Computed values

* silver tin fluoride (Ag3SnF7) in No. 8: DFT-r2SCAN average volume per atom 14 A^3/atom
* Ag2 Hg1 Se2 Si1 Te2 in No. 42: r2SCAN+rVV10 average volume per atom 28 A^3/atom
* F1 K5 La4 O16 Si4 in No. 82: DFT-r2SCAN average volume per atom 14 A^3/atom
* barium hafnium selenide (Ba3Hf2Se7) in No. 139: r2SCAN+rVV10 average volume per atom 30 A^3/atom
* alpha-MgH2: DFT-r2SCAN average volume per atom 10 A^3/atom; vs experiment: volume 10.27 Å³/atom (diffraction)
* Li5ReN4 in Pmmn: DFT-r2SCAN average volume per atom 11 A^3/atom
* F1 K1 O2 Se1 in No. 11: DFT-r2SCAN average volume per atom 18 A^3/atom
* barium vanadium selenide (Ba3V2Se8) in No. 166: r2SCAN+rVV10 average volume per atom 29 A^3/atom
* Ca1 F8 Sb2 in No. 12: r2SCAN+rVV10 average volume per atom 16 A^3/atom
* nickel phosphide (NiP) in No. 61: DFT-r2SCAN average volume per atom 12 A^3/atom; vs experiment: volume 12.72 Å³/atom (diffraction)
* lithium lead oxide (Li2PbO3) in No. 15: DFT-r2SCAN average volume per atom 11 A^3/atom
* strontium aluminum iridium oxide (Sr6AlIr2O12) in No. 12: DFT-r2SCAN average volume per atom 13 A^3/atom
* CrSi2 in I4/mmm: DFT-r2SCAN average volume per atom 12 A^3/atom; vs experiment: CrSi2 (P6422): volume 12.02 Å³/atom (diffraction)
* palladium telluride (Pd3Te2) in No. 63: DFT-r2SCAN average volume per atom 20 A^3/atom
* manganese vanadium oxide (MnV2O5) in No. 63: r2SCAN+U average volume per atom 11 A^3/atom
* magnesium mercury telluride (MgHg4Te5) in No. 156: r2SCAN+rVV10 average volume per atom 35 A^3/atom
* Rb2TiSi3O9 in P63/m: DFT-r2SCAN average volume per atom 14 A^3/atom; vs experiment: volume 13.65 Å³/atom (diffraction)
* barium silver tin selenide (BaAg2SnSe4) in No. 23: r2SCAN+rVV10 average volume per atom 28 A^3/atom; vs experiment: volume 27.81 Å³/atom (298 K, diffraction)
* Cu3 S2 Se2 V1 in No. 35: DFT-r2SCAN average volume per atom 21 A^3/atom
* Rb10SrSn12 in I-43m: DFT-r2SCAN average volume per atom 42 A^3/atom
* Hf3 O8 Si1 in No. 121: DFT-r2SCAN average volume per atom 11 A^3/atom
* A15 Mo3Si: DFT-r2SCAN average volume per atom 15 A^3/atom; vs experiment: volume 14.61 Å³/atom (diffraction)
* perovskite KTaO3: DFT-r2SCAN average volume per atom 13 A^3/atom; vs experiment: volume 12.69 Å³/atom (298 K, diffraction)
* barium lanthanum silver selenide (Ba2LaAg5Se6) in No. 12: r2SCAN+rVV10 average volume per atom 26 A^3/atom